Formula	Symmetry	System	Theory	Volume [Å³ per atom]	observed
thortveitite-type magnesium pyroarsenate	#12	ε_[100] = -1.6%, uniaxial	PBEsol	11.8	unstrained Mg2As2O7 (C2/m): volume 11.77 Å³/atom (diffraction)